formula; space group; system; experiment; method; remark; result
Te; R-3; -; Te (P3121): volume = 34.00 Å³/atom (diffraction); LDA; doubtful: it relaxed to a cell whose proportions differ from the given one's by over 8%; mean atomic volume 32.1 Å³/atom
Zn4SnSe5; I4/mmm, tetragonal; constrained to the Cd4SnSe5 lattice; -; PBEsol; -; theoretical band gap 0.00 eV
In2Al2PSb3; P3m1, trigonal; -; -; HSE06; doubtful: the gap is so narrow that the bands may be inverted; effective mass of electrons 0.08 m_0
LaY2Sn; P4/mmm, tetragonal; -; -; TASK; doubtful; avg. Fermi velocity vF 3.148 10⁵ m/s